Calculated properties

Co$_2$AgSi$_2$ (space group P4/mbm) by DFT (PBEsol) (remark: without LO-TO splitting) → highest Γ-point phonon frequency 423 1/cm
Ba2Co3IrCu2 (space group Pm) by hybrid DFT (HSE06) → theoretical band gap 0.00 eV
γ-copper(I) iodide (space group F$\bar{4}$3m) by DFT (r2SCAN) → lattice parameter a 6.023 Å, D$_{calc}$ 5.791 g/cm^3, mean NN distance 2.608 Å, Cu–neighbour distance averaged over the 4 closest atoms 2.608 Å; vs experiment: a = 6.09 Å (300 K), density = 5.63 g/cm³ (298 K)
NbAu$_2$ (space group P6/mmm), at 12 GPa by MS0 → volume per atom 15.9 Å³ per atom; vs experiment: NbAu2 (P6/mmm) at ambient pressure: volume = 16.89 Å³/atom (diffraction)
K2YBiS4 (space group P2/m), +1.5% uniaxial strain along [100] by HISS+SOC → theoretical direct band gap 2.615 eV, E(ε) − E(0) 1.462 meV/atom, uniaxial stress σ (positive in tension) 1.191 GPa
Li2SiSe3 (space group Imm2) by B3LYP → theoretical direct band gap 2.214 eV, shear modulus (VRH average) 15.21 GPa, Young's modulus (Voigt–Reuss–Hill average) 39.18 GPa, polycrystalline Poisson's ratio ν (Hill average) 0.288, longitudinal sound speed in the polycrystalline material 3.948 km/s, transverse acoustic velocity v$_T$ in polycrystalline form 2.154 km/s
BSi$_2$As (space group I$\bar{4}$2d) by revM11 → theoretical band gap 4.56 eV
Pb$_2$GeSiS$_8$ (space group C2/m) by hybrid DFT (HSE06) → ΔE$_f$ 0.03 eV atom⁻¹
Ba$_3$P$_2$O$_2$Se$_6$ (space group P$\bar{3}$m1) by hybrid DFT (HSE06) → theoretical direct band gap 1.962 eV
LaAu$_2$Zn$_2$ (space group I4/mmm), +1.5% uniaxial strain along [001] by r²SCAN-L → N(E) within ~0.2 eV of E$_F$ 0.580 states/eV per atom
TaNbVN$_3$ (space group P$\bar{6}$) by DFT (r2SCAN) → ΔE$_f$ -1.25 eV atom⁻¹
ZrTiIr (space group Imma) by revTPSS → N(E) within ~0.2 eV of E$_F$ 0.785 states/eV per atom
Ti$_2$WMoS$_2$Se$_6$ (space group Pmm2), +2% biaxial strain in the (010) plane by HISS+SOC → theoretical band gap 0.00 eV
In$_2$GaN$_3$ (space group Pm) by DFT (r2SCAN) → ΔE$_f$ -0.22 eV atom⁻¹
Cs$_3$NaTe (space group Pm$\bar{3}$m) by hybrid DFT (HSE06) → D$_{calc}$ 2.226 g/cm^3, mean NN distance 4.021 Å, lattice parameter a 7.427 Å, ⟨d⟩ from the Te site to its 6 NNs 3.714 Å
Mg4ZnO5 (space group I4/mmm), +2.4% biaxial strain in the (001) plane by hybrid DFT (HSE06) → theoretical band gap 4.59 eV